Computed values

Within PBE, γ-germanium nitride is found to have a lowest ω_opt(Γ) (< 0 if imaginary) of 144.3 1/cm, a direction-averaged optical dielectric constant of 7.079, a mean long-wavelength refractive index of 2.661 and an extraordinary minus ordinary refractive index of 0.000. In the lab, it shows a refractive index of 2.4 (Brillouin scattering combined with laser ultrasonics).
Within r²SCAN, Y2ScAlO6 (P-6m2) (-0.5% biaxial strain in the (0001) plane) is found to have a lowest ω_opt(Γ) (< 0 if imaginary) of 104.6 1/cm.